We ran GGA-PBEsol on TiWN2 (P-6m2, #187) and found that its formation energy per atom is -1.20 eV per atom.

When ordered Mg0.5Zn0.5Te (P3m1, #156) is calculated with GGA-PBEsol, the formation energy per atom is -0.59 eV per atom.

We ran r2SCAN meta-GGA on ordered Si0.5Sn0.5 (R-3m, #166) and found that its calculated bandgap energy is 0.00 eV.

We ran GGA-PBEsol on Cu (copper) (under 4.5 GPa pressure) and found that its volume is 11.0 Å³/atom. Experiment gives Cu (Fm-3m) at ambient pressure a volume of 11.79 Å³/atom (293 K, diffraction).

When Ga2AlN3 (P3m1, #156) (+2% (0001) biaxial strain) is calculated with PBE0@PBE, the calculated bandgap energy is 4.01 eV. In the lab, Ga2AlN3 (alloy, P63mc) shows a band gap of 4.09 eV (film, photoluminescence peak).

We ran DFT-LDA on wurtzite AlN (P63mc) (+1% biaxial strain in the (0001) plane) and found that its directional harmonic mean hole mass ⟨1/mh*⟩⁻¹ is 0.672 m_0, its strain energy per atom is 2.866 meV atom⁻¹ and its ⟨σ∥⟩ (tension positive) is 4.527 GPa.

We ran GGA-PBEsol on K3OI (Pm-3m, #221) (under 4 GPa pressure) and found that its min. optical phonon freq. at Γ (imag. as negative) is 84.63 cm-1, its isotropic average of the lattice thermal conductivity tensor at 300 K is 1.489 W/(m·K) and its mean phonon thermal conductivity κph at 300 K, excluding phonon-isotope scattering is 1.496 W/(m·K).

We ran r2SCAN meta-GGA on fluorite-type PtGa2 (Fm-3m) (at 6 GPa) and found that its ρ(300 K) is 10.5 μΩ-cm. In the lab, PtGa2 (Fm-3m) at ambient pressure shows a resistivity of 19.05 μΩ cm (single crystal, 293 K, four-probe).

When InAl2PAs2 (P3m1) (-0.75% uniaxial strain along [1-100]) is calculated with GFN1-xTB (tight binding), the volume is 23.1 Å³/atom.

When Be (beryllium) (P63/mmc, #194) is calculated with GGA-PBEsol (remark: without LO-TO splitting), the highest Γ-point phonon frequency is 694 cm-1.

We ran r2SCAN meta-GGA on RuCuTi2 (P4/mmm, #123) and found that its single-crystal elastic constant C13 is 136.9 GPa, its single-crystal elastic constant C33 is 225.7 GPa, its single-crystal elastic constant C44 is 71.09 GPa, its ħω_p (directional average) is 4.269 eV, its free-carrier plasma energy in the ab plane is 4.098 eV and its c-axis unscreened plasma energy is 4.591 eV.

When B2 cobalt aluminide (Pm-3m, #221) (+0.75% [110] uniaxial strain) is calculated with EAM (force field), the strain energy per atom is 0.520 meV atom⁻¹ and the uniaxial tensile stress (negative in compression) is 2.052 GPa.

We ran GGA-PBE on Cu4Br3Cl (P-43m) and found that its me* is 0.14 m_0.

When CsSnAs (P63mc) is calculated with DFT-LDA, the compression modulus is 31 GPa.

We ran GGA-PBEsol on Mg2Sb (Fm-3m) (remark: without LO-TO splitting) and found that its highest Γ-point phonon frequency is 187 cm-1.

We ran WC on ordered CdS0.5Se0.5 (P-4m2, #115) (+2% [001] uniaxial strain) and found that its directional harmonic mean hole mass ⟨1/mh*⟩⁻¹ is 0.184 m_0.